DFT results

In the lab, MgP4 (P21/c) shows a = 5.144, b = 5.085, c = 7.526 Å (on the paper's own axes) and a density of 2.56 g/cm³ (CdP4 type, powder, directly measured density). We ran HSE06 on MgP4 (P21/c) and found that its lattice constant a is 5.158 Å, its lattice constant b is 5.080 Å, its lattice constant c is 7.525 Å, its density is 2.524 g/cm³, its mean distance to the nearest neighbour is 2.261 Å and its β of the conventional cell is 98.48 °. Experiment gives YbCuSb (P63mc) a = 4.452, c = 7.995 Å (GaGeLi type). When hexagonal YbCuSb (P6$_{3}$mc) is calculated with PBEsol, the lattice constant a is 4.456 Å, the lattice constant c is 7.220 Å, the density is 9.585 g/cm³, the mean distance to the nearest neighbour is 2.728 Å and the shortest distance between two atoms is 2.632 Å. When rhombohedral Nb$_{2}$NiAl$_{3}$ (R-3m) is calculated with r2SCAN, the lattice constant a is 5.107 Å, the lattice constant c is 11.79 Å, the density is 6.089 g/cm³, the mean distance to the nearest neighbour is 2.593 Å and the mean distance from Ni to its 6 nearest neighbours is 2.456 Å. When an ultrathin sheet of phosphorus is calculated with r2SCAN, the lattice constant a is 3.289 Å, the lattice constant b is 4.635 Å and the height between the outermost atoms is 2.084 Å. We ran r2SCAN on hexagonal Ca$_{3}$Sn (P6$_{3}$/mmc) and found that its lattice constant a is 7.164 Å and its lattice constant c is 5.607 Å. When an Au substitutional on Pb (site 2 of 2) in rhombohedral PZT 50/50 (R3m) (site fraction 1/8) is calculated with r2SCAN, the lattice constant a is 5.741 Å, the lattice constant c is 14.11 Å, the mean distance from the doped site to its 3 nearest neighbours is 2.148 Å and the change in volume per atom is -1.162 %. We ran r2SCAN on a Hf substitutional on Zr (site 1 of 2) in hexagonal Zr$_{4}$C$_{2}$SbS (P-6m2) (site fraction 1/16) and found that its lattice constant a is 3.436 Å, its lattice constant c is 13.09 Å, its mean distance from the doped site to its 3 nearest neighbours is 2.293 Å and its change in volume per atom is -0.244 %. We ran r2SCAN on monoclinic Sr$_{2}$ZnAl$_{3}$ (Cm) and found that its lattice constant a is 11.14 Å, its lattice constant b is 4.715 Å, its lattice constant c is 7.869 Å, its density is 3.609 g/cm³, its mean distance to the nearest neighbour is 2.906 Å and its β of the conventional cell is 134.3 °. When Co substituting for Ag in 2H-AgNiO2 (P63/mmc) (1 in 8) is calculated with r2SCAN, the lattice constant a is 2.923 Å, the lattice constant c is 12.14 Å, the mean distance from the doped site to its 2 nearest neighbours is 1.776 Å and the change in volume per atom is -0.685 %. When tetragonal NaAgIn$_{2}$Te$_{4}$ (I-42m) is calculated with r2SCAN, the lattice constant a is 6.429 Å and the lattice constant c is 13.93 Å. When a Hf substitutional on Ti in cubic TiTaCr$_{4}$ (F-43m) (site fraction 1/4) is calculated with r2SCAN, the lattice constant a is 6.886 Å, the mean distance from the doped site to its 16 nearest neighbours is 2.906 Å and the change in volume per atom is 1.288 %. We ran r2SCAN on hexagonal Y$_{10}$In$_{3}$Te$_{3}$ (P-62m) and found that its lattice constant a is 8.992 Å and its lattice constant c is 6.460 Å. When orthorhombic Ga$_{5}$NPAs$_{3}$ (Imm2) is calculated with r2SCAN, the lattice constant a is 3.824 Å, the lattice constant b is 3.824 Å and the lattice constant c is 26.74 Å. When Cd substituting for Hg in Mg2HgS3 (Fdd2) (12.5% Cd) is calculated with HSE06, the lattice constant a is 8.115 Å, the lattice constant b is 24.34 Å, the lattice constant c is 11.50 Å, the mean distance from the doped site to its 4 nearest neighbours is 2.545 Å and the change in volume per atom is -0.061 %. When Zn substituting for Fe (site 2 of 2) in Fe4Ir7Ni (P-3m1) (25% Zn) is calculated with PBEsol, the lattice constant a is 2.674 Å, the lattice constant c is 25.34 Å, the mean distance from the doped site to its 12 nearest neighbours is 2.670 Å and the change in volume per atom is 1.268 %. Experimentally, Mg3V2O8 (Cmce) has a = 6.062, b = 11.44, c = 8.315 Å (powder, 298 K, X-ray diffraction, on the paper's own axes). We ran HSE06 on orthorhombic magnesium orthovanadate (Cmce) and found that its lattice constant a is 6.040 Å, its lattice constant b is 11.43 Å and its lattice constant c is 8.287 Å. We ran r2SCAN on Ba2PbF6 (Immm) and found that its lattice constant a is 4.319 Å, its lattice constant b is 6.097 Å, its lattice constant c is 12.90 Å, its density is 5.824 g/cm³, its mean distance to the nearest neighbour is 2.599 Å and its mean distance from Ba to its 8 nearest neighbours is 2.666 Å. When rhombohedral MgZn$_{6}$S$_{6}$Se (R3m) is calculated with r2SCAN, the lattice constant a is 3.864 Å and the lattice constant c is 66.38 Å. We ran r2SCAN on a Pd substitutional on Zn in chalcopyrite zinc germanium arsenide (25% Pd doping) and found that its lattice constant a is 5.704 Å, its lattice constant c is 11.12 Å, its mean distance from the doped site to its 4 nearest neighbours is 2.416 Å and its change in volume per atom is 0.229 %. When a Sr substitutional on Ba in orthorhombic Ba$_{2}$Pd$_{3}$AuIn$_{4}$ (C222) (site fraction 1/6) is calculated with PBEsol, the lattice constant a is 6.818 Å, the lattice constant b is 6.788 Å, the lattice constant c is 10.46 Å, the mean distance from the doped site to its 18 nearest neighbours is 3.608 Å and the change in volume per atom is -0.829 %. When V substituting for Hf in HfSnSe2Te2 (P-3m1) (1 in 4) is calculated with r²SCAN+D3(BJ), the lattice constant a is 3.852 Å, the lattice constant c is 13.02 Å, the mean distance from the doped site to its 6 nearest neighbours is 2.785 Å and the change in volume per atom is -1.766 %. We ran r2SCAN on an O substitutional on N (site 1 of 5) in triclinic Ti$_{2}$Nb$_{4}$CN$_{5}$ (P1) (site fraction 1/15) and found that its lattice constant a is 4.380 Å, its lattice constant b is 5.351 Å, its lattice constant c is 6.202 Å, its mean distance from the doped site to its 6 nearest neighbours is 2.335 Å and its change in volume per atom is 0.349 %. When tetragonal Nb$_{5}$S$_{4}$ (I4/m) is calculated with r2SCAN, the lattice constant a is 9.661 Å and the lattice constant c is 3.334 Å. We ran r2SCAN on tetragonal AuAg$_{2}$In (I4/mmm) and found that its lattice constant a is 4.112 Å, its lattice constant c is 8.687 Å, its density is 11.93 g/cm³, its mean distance to the nearest neighbour is 2.907 Å and its shortest distance between two atoms is 2.907 Å.